Computed values

- Ga6TeSe4S4 (Pmmn): DD-RSH-CAM with spin-orbit coupling theoretical band gap 1.89 eV
- CuAl3Se (P-3m1): DFT (r2SCAN) theoretical band gap 0.00 eV
- YbLu3AlSiO9 (P21/c): hybrid DFT (HSE06) theoretical band gap 1.52 eV
- YbOs3PtSb12 (R-3): hybrid DFT (HSE06) theoretical band gap 0.33 eV
- Pr2TaNbO8 (C2): hybrid DFT (HSE06) (remark: 4f levels left out) theoretical band gap 5.42 eV
- iron diantimonide (Pnnm): hybrid DFT (HSE06) theoretical band gap 0.00 eV; vs expt.: band gap 0.03 eV (single crystal, thermally activated resistivity)
- Rb4O (Pbam): optB86b-vdW theoretical band gap 0.00 eV
- C2H4B7N7 (Pm): DD-RSH-CAM theoretical band gap 7.07 eV